Computed values

A sheet of GeBiSbTe4 (R3m) (2 layers) was studied in DFT-LDA (remark: doubtful: it includes the strain energy of another functional's geometry), where its energy of cleavage equals 0.32 J/m^2.

The point defect Bi_Ge in magnesium germanium nitride (P3m1) (under -0.5% of biaxial strain in the (0001) plane (on the ordered crystal's own axes), 1 in 9) was studied in LAK (remark: doubtful), where its total magnetization of the cell equals 0.997 μ_B and its largest local spin magnetic moment μ_spin equals 0.193 μ_B.

The point defect Al_Zn (site 4 of 4) in BeZn4SeTe4 (Cm) (1 in 12) was studied in MACE-MPA-0 (machine-learned potential), where its substitution energy E_sub equals 0.49 eV.

The (11-20) surface of SrBi2O6 (P-31m) (11.1 Å film) was studied in HSE06 hybrid DFT, where its computed smallest direct gap equals 2.387 eV.

Within PW91, the (110) facet of FeCoNi2 (Pmmm) (8.0 Å film) is found to have a total magnetic moment per atom of 1.45 μ_B/atom.

Within DFT-LDA, a thin (11-20)-oriented layer of tantalum nitride (about 7 Å thick, with V for the outermost Ta) (remark: doubtful) is found to have a total magnetic moment per atom of 0.00 μ_B/atom.

Experiment gives InAs0.50Sb0.50 (alloy, zinc blende, F-43m) a band gap of 0.11 eV (film, 5 K, magneto-infrared transmission). Within DFT-LDA, the (11-20) facet of CuPt-ordered In2AsSb (6.6 Å film) (remark: doubtful: the gap is so narrow that the bands may be crossed or inverted) is found to have a computed electronic band gap of 0.11 eV.

Experiment gives MgS (Fm-3m) a volume of 17.61 Å³/atom (diffraction). niningerite (magnesium sulfide) was studied in r2SCAN meta-GGA, where its V/N equals 17.5 Å3/atom.

HfWV2O8 (Pmmm) was studied in DFT (PBEsol), where its lattice parameter a equals 2.989 Å, its lattice parameter b equals 6.555 Å, its c-axis length equals 6.692 Å, its mass density equals 7.501 g/cm³, its avg. NN distance rNN equals 1.962 Å and its average bond length from V to its 6 closest atoms equals 1.997 Å.

Within DFT (PBE), the (010) facet of titanium monosilicide (Cmmm) (10.3 Å film) is found to have a workfunction of 3.66 eV.

Within DFT (PBE), the (001) facet of GaAlS3 (C2/m) (6.9 Å film) is found to have an IP of 6.65 eV.

Within PBE+D3(BJ), a 2D sheet of WReSe4 (Cm) (1 layer) is found to have a workfunction of 4.24 eV.

Within DFT (PBEsol), Al5As4Sb (I-4m2) is found to have a θD^el of 354.4 K.

The (110) facet of Mn2FeNi (P4/mmm) (8.0 Å film) was studied in DFT (PBEsol) (remark: doubtful), where its total magnetic moment per atom equals 1.54 μ_B/atom.

The (11-20) surface of ZrWC2 (P-6m2) (9.3 Å film) was studied in r2SCAN+SOC (remark: doubtful: it includes the strain energy of another functional's geometry), where its surface formation energy equals 3.38 J/m^2.

The neutral point defect Zr_Ti (next to 3 C and 3 N) in Zr2Ti2CN3 (R3m) (32-atom cell) was studied in DFT-LDA, where its DOS within ~0.4 eV of EF equals 0.336 states/eV per atom.